First-principles data

SnGe5 (space group P3m1, trigonal), at 3 GPa by GGA-PBE -> V/N 24.7 Å³/atom
YSc2GaN4 (space group I4/mmm, tetragonal), -1% biaxial strain in the (100) plane by GGA-PBEsol -> V/N 11.5 Å³/atom
MnVC2 (space group P-6m2, hexagonal), -3% uniaxial strain along [0001] by GGA-PBEsol -> V/N 8.1 Å³/atom
Na2WSe4 (space group Fd-3m, cubic) by PET-MAD-S 1.6 (machine-learned potential) -> V/N 27.8 Å³/atom
B2 cobalt aluminide (space group Pm-3m, cubic) by GGA-PBE -> V/N 11.7 Å³/atom
Pb2ZrTiO6 (space group P4mm), -0.8% biaxial strain in the (001) plane by GGA-PBEsol -> V/N 13.4 Å³/atom
LiHTaNbO6 (space group R3, rhombohedral) by MACE-MPA-0 (machine-learned potential) -> V/N 11.1 Å³/atom
ordered Hf0.25Zr0.75C (space group C2/m, monoclinic) by SevenNet-l3i5 (machine-learned potential) -> V/N 13.0 Å³/atom
Zr3Mo3C2N4 (space group P3m1, trigonal) by optB86b-vdW -> V/N 11.3 Å³/atom
dhcp aluminum (space group P63/mmc, hexagonal) by rSCAN -> V/N 16.1 Å³/atom; vs lab value: Al (Fm-3m): volume = 16.60 Å³/atom (diffraction)
sulvanite-type copper vanadium telluride by WC -> V/N 24.2 Å³/atom
CdPbSeTe (space group Pmm2, orthorhombic) by PBE+D3(BJ) -> V/N 37.5 Å³/atom
bromide of Millon's base (space group R3m, rhombohedral), at 2 GPa by PET-MAD-S 1.6 (machine-learned potential) -> V/N 23.0 Å³/atom
Al2Ga2P3As (space group Pm, monoclinic), -1.6% uniaxial strain along [100] by DFT-LDA -> V/N 20.4 Å³/atom
RhSb3 (space group Im-3), -1.2% biaxial strain in the (001) plane by DFT-LDA -> V/N 23.9 Å³/atom; vs lab value: unstrained RhSb3 (Im-3): volume = 24.59 Å³/atom (diffraction)
nickeline (nickel arsenide) (space group P63/mmc, hexagonal), at 10 GPa by GGA-PBEsol -> V/N 13.1 Å³/atom; vs lab value: NiAs (P63/mmc) at ambient pressure: volume = 14.07 Å³/atom (diffraction)
RbLaTiNbO6 (space group F-43m, cubic) by SevenNet-0 (machine-learned potential) -> V/N 13.0 Å³/atom
Ca2AlTaO6 (space group P4/mmm) by SevenNet-l3i5 (machine-learned potential) -> V/N 11.9 Å³/atom
orthorhombic germanium selenide by rVV10 -> V/N 25.1 Å³/atom; vs lab value: volume = 22.57 Å³/atom (diffraction)
Ga3AlP2Sb2 (space group Amm2, orthorhombic) by MACE-MPA-0 (machine-learned potential) -> V/N 24.9 Å³/atom
TiTa5Al2C4 (space group P3m1, trigonal) by DFT-LDA -> V/N 12.8 Å³/atom
A15 Ta3Ge by MACE-MPA-0 (machine-learned potential) -> V/N 16.7 Å³/atom
monoclinic HfO2 (space group P21/c), -2% biaxial strain in the (001) plane by GGA-PBE -> V/N 11.4 Å³/atom; vs lab value: unstrained HfO2 (P21/c): volume = 11.53 Å³/atom (diffraction)
SrMg3Ni2O6 (space group Cm, monoclinic) by PBE+U -> V/N 10.9 Å³/atom